Computed values

We ran GGA-PBEsol on Mg2ZnSeTe2 (No. 119) and found that its cell volume per atom is 29.1 Å³/atom.

When InBN2 (No. 115) is calculated with GGA-PBEsol (remark: doubtful), the static ε_r is 17.9.

We ran r2SCAN+rVV10 on Pb2ZrNbO6 (R3m) and found that its cell volume per atom is 13.9 Å³/atom.

We ran DFT-LDA on tetragonal PbTiO3 (P4mm) (+4.5% biaxial strain in the (110) plane) and found that its cell volume per atom is 12.9 Å³/atom. Measurements on unstrained PbTiO3 (P4mm) find a volume of 12.66 Å³/atom (90 K, diffraction).

We ran r²SCAN on Ba2Cu2CoO2Se2 (No. 139) (remark: doubtful: the run may have ended in a false, metastable or unconverged electronic or spin state) and found that its total magnetic moment per atom is 0.30 μ_B/atom.

When full-Heusler NbNi2Sn is calculated with r²SCAN, the density of states within about 0.2 eV of the Fermi energy is 0.510 states/eV per atom and the Fermi-surface average of v_F is 4.175 10⁵ m/s.

We ran r²SCAN on Cu4SSeTe2 (P3m1) (+3% biaxial strain in the (10-10) plane) and found that its minimum optical phonon frequency ω_min at the Γ point (imaginary modes negative) is 37.24 cm^-1.

When ordered Mg0.25Cd0.75As2 (No. 21) is calculated with B1WC (remark: doubtful: it includes the strain energy of another functional's geometry), the energy relative to the composition-weighted average of CdAs2 and MgAs2 in their I4122 forms is -1.208 meV per atom.